* Ti2FeS4 [Fd-3m, No. 227]: optB88-vdW net moment 0.00 μB per atom
* VCr4N3 [P6_3/mmc, No. 194]: r²SCAN (remark: doubtful) energy of formation -0.44 eV per atom
* In6NSb2PAs2 [Cm, No. 8], (001) plane strained biaxially by -1.2%: HSE energy relative to the unstrained cell 2.451 meV/atom, mean in-plane stress, positive in tension -1.159 GPa
* Sc4CP2 [I4/mmm]: GGA-PBEsol elastic constant C33 240.3 GPa, elastic constant C44 38.42 GPa, Poisson's ratio (Hill average) 0.267, longitudinal speed of sound in a polycrystal 7.274 km/s, transverse speed of sound in a polycrystal 4.100 km/s, elastic Debye temperature 525.4 K
* SbAlPAs [Cm]: MACE-MPA-0 (machine-learned potential) energy of formation -0.10 eV per atom
* MnBa2P2O8 [C2/m, No. 12], (001) plane strained biaxially by -1.6%: HISS calculated band gap 4.41 eV
* ZnCd2Sc [Fm-3m, No. 225]: r²SCAN density of states within about 0.2 eV of the Fermi level 0.334 states/eV per atom, mean Fermi velocity 7.589 10⁵ m/s, shear modulus (Hill average) 25.90 GPa, Young's modulus (Hill average) 69.90 GPa, elastic constant C11 91.63 GPa, elastic constant C12 70.14 GPa
* In2Zn2AgAu [P3m1, No. 156], constrained to the AuAgCu2In2 lattice: OFR2 density of states within about 0.2 eV of the Fermi level 0.325 states/eV per atom
* AlRbAsH [P6_3mc, No. 186]: GGA-PBEsol lowest optical phonon at the zone centre (negative if imaginary) 56.81 cm⁻¹, mean electronic relative permittivity 6.128, long-wavelength refractive index (mean over directions) 2.475, birefringence (extraordinary less ordinary index) -0.507
* Hf5ZrSn2Ge [Amm2], +2.4% uniaxial strain along [010], other dimensions held: r²SCAN mean distance to the nearest neighbour 2.852 Å, shortest distance from Zr to its first shell of neighbours 2.706 Å, longest distance from Zr to its first shell of neighbours 3.320 Å
* NbNi2Fe [P4/mmm]: rVV10 (remark: doubtful: the cell is unstable against strain in DFT) elastic constant C11 185.4 GPa, elastic constant C12 225.7 GPa, elastic constant C13 127.8 GPa, elastic constant C33 313.4 GPa, elastic constant C44 62.71 GPa
* rock salt HfC [Fm-3m, No. 225]: r²SCAN density of states within about 0.2 eV of the Fermi level 0.118 states/eV per atom, shear modulus (Hill average) 199.2 GPa, Young's modulus (Hill average) 473.5 GPa, elastic constant C11 537.1 GPa, elastic constant C12 111.6 GPa, elastic constant C44 190.6 GPa [expt.: shear modulus 195 GPa (B1 NaCl, 298 K), Young's modulus 460 GPa, C11 500 GPa (B1 NaCl, 298 K), C12 114 GPa (B1 NaCl, 298 K), C44 180 GPa (B1 NaCl, 298 K)]
* wurtzite ZnTe [P63mc], +3% biaxial strain in the (11-20) plane: HSE calculated smallest direct gap 1.746 eV, hole mass (harmonic mean over directions) 0.272 m_e, energy relative to the unstrained cell 14.20 meV/atom, mean in-plane stress, positive in tension 2.635 GPa [expt.: ZnTe (P63mc): band gap 2.3 eV (nanostructure, micro-photoluminescence of single nanowires at room temperature); unstrained ZnTe (phase not stated): hole mass 0.6 m_e (directional geometric average mass)]
* RuRbS2 [C2/c, No. 15]: r²SCAN shortest distance from Rb to its first shell of neighbours 3.421 Å, longest distance from Rb to its first shell of neighbours 3.557 Å
* Sn3TiSSe7 [Pm, No. 6], (001) plane strained biaxially by -2.4%: r2SCAN+D3(BJ) reflectance at 589 nm 28.98 %, refractive index at 589 nm 3.088, extinction coefficient at 589 nm 0.825, refractive index at 193 nm 2.031, extinction coefficient at 193 nm 2.370
* BaSrHg2Sb2 [P-3m1], at 2 GPa: r²SCAN volume 30.5 Å³ per atom
* Co4AsP3Te4 [Cm, No. 8]: PET-MAD-S 1.6 (machine-learned potential) volume 17.4 Å³ per atom
* Al5In2P5Sb2 [R3m, No. 160], uniaxial strain ∥ [11-20]: +1.5%: r²SCAN energy relative to the unstrained cell 1.735 meV/atom, uniaxial stress, positive in tension 1.520 GPa
* VCr4Se8 [P-3m1, No. 164]: HSE largest spin moment on one atom 3.090 μB
* Zn6MgS6Se [R3m, No. 160], external pressure of 1.5 GPa: r²SCAN mean electron mass 0.20 electron masses
* TaCaNO2 [P4/mmm, No. 123]: HSE06@PBE calculated band gap 1.87 eV [expt.: TaCaNO2 (orthorhombic perovskite, Pnma): band gap 2.4 eV (powder, diffuse reflectance)]
* 1T-TiSe2 [P-3m1]: RPA@r2SCAN energy of formation -1.20 eV per atom
* MnFeSe3 [P2_1/m, No. 11]: PET-OMat-S (machine-learned potential) bulk modulus 46 GPa
* RuSi [Pmmn, No. 59]: HSE (remark: doubtful: it includes the strain energy of another functional's geometry) energy of formation -0.64 eV per atom [expt.: RuSi (phase not stated): formation enthalpy -67 kJ/mol (298 K)]
* Sr4BaS5 [I4/mmm]: GGA-PBEsol elastic constant C13 18.20 GPa, elastic constant C33 117.8 GPa, elastic constant C44 23.77 GPa, Poisson's ratio (Hill average) 0.242, longitudinal speed of sound in a polycrystal 4.928 km/s, transverse speed of sound in a polycrystal 2.875 km/s
* ZnGaMn4 [Cmmm, No. 65]: MGGAC density of states within about 0.2 eV of the Fermi level 0.988 states/eV per atom
* monoclinic Y2O3 [C2/m], at 10 GPa: GGA-PBEsol mean electron mass 1.14 electron masses
* PtVNb2 [P4_2/mmc, No. 131], FM state: OFR2 density of states within about 0.4 eV of the Fermi level 1.012 states/eV per atom, spin polarisation near the Fermi level 10.87 %, largest spin moment on one atom 0.625 μB
* CoBa2B2O6 [R-3m, No. 166], (0001) plane strained biaxially by +2.4%: DFT-LDA net moment 0.27 μB per atom
* HfSSe [P6_3mc, No. 186], uniaxial strain ∥ [1-100]: +1.5%: r2SCAN+rVV10 calculated band gap 1.10 eV
* CoRh3 [Pm-3m, No. 221]: GGA-PBEsol orbital moment of the most magnetic element 0.084 μB
* PbFeMn2 [P4/mmm, No. 123]: MACE-MPA-0 (machine-learned potential) (remark: doubtful: it relaxed to a cell whose proportions differ from the given one's by over 8%) volume 15.7 Å³ per atom